DFT results

WSiC2 [P3m1], under biaxial strain of +1% in the (0001) plane by PET-OMat-S (machine-learned potential) -> average volume per atom 11.8 A^3/atom
TlAl2CSb [P4mm] by rev-vdW-DF2 -> calculated E_gap 0.00 eV
stage-1 LiC6, under biaxial strain of +3% in the (0001) plane by WC (remark: without LO-TO splitting) -> highest optical phonon frequency at Γ 1255 1/cm; vs measured: unstrained LiC6 (P6/mmm): highest zone-centre phonon 1595 cm⁻¹ (Raman)
HgInGaTe4 [I-4], under biaxial strain of +0.75% in the (001) plane by DFT (LDA) -> CBM effective mass 0.06 m0
α-Zr [P63/mmc], +2% uniaxial strain along [11-20], other dimensions held by PET-OMat-S (machine-learned potential) -> E_strained − E_unstrained 3.464 meV/atom, uniaxial stress σ (positive in tension) 2.424 GPa
ReNCl4 [I4], [001] axis strained uniaxially by +0.8% by rev-vdW-DF2 -> calculated E_gap 0.85 eV
Al3B5N8 [Amm2] by r2SCAN+D3(BJ) -> heat of formation -1.05 eV per atom
CdSnO2 [P4mm] by PBE+D3(BJ) -> average volume per atom 16.8 A^3/atom
CuCrS2 [R3m], +3% (0001) biaxial strain, out-of-plane dimension fixed by DFT-HSE06 -> largest single-site spin moment (m_max) 3.109 μB; vs measured: unstrained CuCrS2 (R3m): ordered moment 2.37 μB (for Cr, by neutron diffraction)
KInF4 [I4/mcm] by PBEsol+D3(BJ) (remark: doubtful) -> directionally averaged hole effective mass (harmonic mean) 3.272 m0
ZrPtSe4 [P2/m] by rev-vdW-DF2 -> heat of formation -0.79 eV per atom
ScRh3Co3P4 [P-6m2] by DFT-PBE -> lattice parameter a 6.849 Å, c-axis lattice parameter 3.478 Å
TiVSi [R3m], P = 12 GPa by rev-vdW-DF2 -> N(E) within ~0.4 eV of E_F 0.885 states/eV per atom
WMoS4, sheet, +3% uniaxial strain in its plane, at right angles to a shortest lattice vector by DFT-PBEsol -> VBM depth below vacuum 5.85 eV
CsCl-type SiRu [Pm-3m] by DFT-PBE -> average volume per atom 12.7 A^3/atom
InAlO3 [P63/mmc] by DFT-HSE06 -> calculated smallest valence-to-conduction band gap at the same k-point 4.087 eV